Simulation summary

1. Be1 Cd1 S8 Zn6 (P-42m): DFT (PBE) K0 70 GPa
2. Ga1 In1 N2 (P4/mmm), at 10 GPa: GFN1-xTB (tight binding) V/N 11.7 Å³ per atom
3. Hf1 N2 Zr1 (P-3m1), -0.75% uniaxial strain along [11-20]: r2SCAN meta-GGA mean density of states in a window of roughly ±0.2 eV centred on EF 0.266 states/eV per atom, strain energy per atom 1.108 meV per atom, uniaxial stress σ (positive in tension) -3.683 GPa
4. Hf1 O6 Sr2 Ti1 (I4/m): DFT (PBEsol) (remark: without LO-TO splitting) highest-frequency Γ mode without LO–TO splitting 817 cm^-1
5. Mg2AsI (P3m1), -1.5% biaxial strain in the (10-10) plane: DFT (PBEsol) V/N 25.8 Å³ per atom
6. Ti1 V1 (P-6m2): DFT (PBE) mean density of states in a window of roughly ±0.2 eV centred on EF 1.816 states/eV per atom, mean magnitude of the group velocity on the Fermi surface 2.386 10⁵ m/s
7. As1 Au8 Sb3 (P4mm): SevenNet-l3i5 (machine-learned potential) formation energy per atom 0.03 eV/atom
8. pyrite-type MgO₂, +1% biaxial strain in the (110) plane: DFT (PBE) computed direct band gap 4.266 eV; vs expt.: MgO2 (Pa-3): optical gap = 4.41 eV (nanostructure, UV-Vis absorption)
9. Sb2TiAlO6 (Pmm2): r2SCAN meta-GGA mean density of states in a window of roughly ±0.2 eV centred on EF 0.127 states/eV per atom, spin polarization near EF 68.10 %, maximum site-projected spin moment 0.629 μB
10. C2 Ge1 Si3 (Imm2), -1% biaxial strain in the (001) plane: DFT (PBE) (remark: doubtful) strain energy per atom 2.021 meV per atom
11. anatase-type SnO2 (I41/amd), +2.4% biaxial strain in the (001) plane: DFT (PBEsol) computed energy band gap 1.36 eV; vs expt.: SnO2 (P42/mnm): band gap = 3.7 eV (n-type)
12. Ba2 O6 Sn1 Ti1 (P4mm), started as Pm: SevenNet-0 (machine-learned potential) formation energy per atom -2.69 eV/atom
13. Al1 Mo1 N2 (P-3m1): revPBE (remark: without LO-TO splitting) highest-frequency Γ mode without LO–TO splitting 693 cm^-1
14. Se3 W1 (P4/mbm), -0.75% biaxial strain in the (001) plane: HSE06@PBE computed direct band gap 1.156 eV
15. Ca1 O6 Sr1 Ti2 (P4mm): DFT (PBEsol) (remark: doubtful) harmonic mean of the directional hole effective masses 1.335 m₀
16. Ruddlesden–Popper KLaTiO₄, +1.6% biaxial strain in the (001) plane: r2SCAN meta-GGA (remark: doubtful) harmonic mean of the directional hole effective masses 5.355 m₀
17. CuZn2ScSe4 (I-42m), -1% biaxial strain in the (001) plane: optB86b-vdW strain energy per atom 0.769 meV per atom, average in-plane normal stress (+ tensile, − compressive) -0.505 GPa
18. Pt2 Sn1 Te6, freestanding sheet: DFT-LDA (remark: doubtful: it includes the strain energy of another functional's geometry) formation energy per atom -0.15 eV/atom
19. Cd1 O2 Zn1 (R3m): DFT (PBEsol) V/N 13.8 Å³ per atom
20. Lu3ZrSe4 (Pm-3m): DFT (PBEsol) formation energy per atom -1.48 eV/atom
21. Al1 As2 Ga3 P2 (Cm): PBE+D3(BJ) V/N 21.8 Å³ per atom
22. defect chalcopyrite CdGa₂Se₄ (I-4), +3% biaxial strain in the (001) plane: r2SCAN meta-GGA out-of-plane strain ε⊥ for the (001) orientation -3.643 %
23. L10 NiFe (P4/mmm), +0.5% uniaxial strain along [100]: LDA (VWN) mean density of states in a window of roughly ±0.2 eV centred on EF 0.704 states/eV per atom, mean magnitude of the group velocity on the Fermi surface 4.199 10⁵ m/s, spin polarization near EF -21.89 %, maximum site-projected spin moment 2.468 μB; vs expt.: unstrained Fe0.5Ni0.5 (alloy, Fm-3m): ordered moment = 2.54 μB (single crystal, for Fe, 300 K, disordered, neutron scattering)
24. beta-Sb₂Te₃ (C2/m): SevenNet-0+D3(BJ) (machine-learned potential) V/N 30.6 Å³ per atom; vs expt.: Sb2Te3 (R-3m): volume = 31.97 Å³/atom (302 K, diffraction)
25. Bi1 Li6 P1 (P-6m2): DFT (PBEsol) V/N 17.8 Å³ per atom
26. Pb4 S3 Se1 (Imm2): DFT (PBE) (remark: doubtful) average electron effective mass 0.15 m₀
27. Nb3 S4 Se4 V1 (P-3m1): DFT-LDA mean density of states in a window of roughly ±0.4 eV centred on EF 0.560 states/eV per atom, spin polarization near EF 0.41 %, maximum site-projected spin moment 0.293 μB
28. cubic Na₃Bi: PET-OMat-S (machine-learned potential) V/N 28.7 Å³ per atom
29. Mo3 S8 W1 (Imm2), -3% uniaxial strain along [001]: GFN1-xTB (tight binding) (remark: doubtful: it relaxed to a cell whose proportions differ from the given one's by over 8%) strain energy per atom 7.989 meV per atom, uniaxial stress σ (positive in tension) -4.976 GPa
30. Si2GeSn (P3m1), +0.8% biaxial strain in the (11-20) plane: DFT (PBEsol) mean density of states in a window of roughly ±0.2 eV centred on EF 0.212 states/eV per atom, strain energy per atom 1.047 meV per atom, average in-plane normal stress (+ tensile, − compressive) 0.905 GPa
31. Al2 Ga1 In1 N4 (Cm), +2.4% uniaxial strain along [010]: DFT (PBEsol) static k value 10.3
32. As1 H1 Mg2 (P4/mmm): DFT (PBE) computed energy band gap 0.00 eV